Calculations on the (112̄0) ordered Al₀.₅Ga₀.₅As surface (space group P3m1, no. 156) (thickness t = 8.0 Å) with PBEsol yield a calculated direct gap Eg,dir of 1.636 eV.
Calculations on an isolated sheet of skippenite (Bi₂Se₂Te) (space group R3̄m, no. 166) (3L) with PBEsol+D3(BJ) yield a calculated direct gap Eg,dir of 0.617 eV. Experiment gives bulk Bi2Se2Te (alloy, R-3m) a band gap of 0.25 eV (ARPES at 10-80 K).
Calculations on the (100) GaAl₂As₃ surface (space group I4̄m2, no. 119) (thickness t = 8.0 Å) with HSE06@PBE yield a calculated direct gap Eg,dir of 2.284 eV.
Calculations on the (110) ordered Sn₀.₅Si₀.₅O₂ surface (space group I4₁/amd, no. 141) (thickness t = 11.6 Å) with HSE06@PBE yield a calculated direct gap Eg,dir of 3.395 eV.
With PBEsol, we obtain for rock-salt cadmium sulfide (remark: doubtful: the gap is so narrow that the bands may be crossed or inverted) a calculated direct gap Eg,dir of 1.783 eV. When CdS (P63mc) is measured, the band gap is 2.42 eV (bulk).
With HSE06@PBE, we obtain for ZnSnO3 (space group C2/m) a calculated direct gap Eg,dir of 2.368 eV. As measured, ZnSnO3 (R-3) has a band gap of 3.7 eV (powder, optical absorption).
With r2SCAN+rVV10, we obtain for an isolated sheet of BiSbSeTe₂ (space group R3m, no. 160) (1 monolayer) a calculated direct gap Eg,dir of 1.125 eV.
With PBEsol, we obtain for theta-alumina a calculated direct gap Eg,dir of 4.915 eV. In experiments on Al2O3 (R-3c), the band gap is 8.8 eV.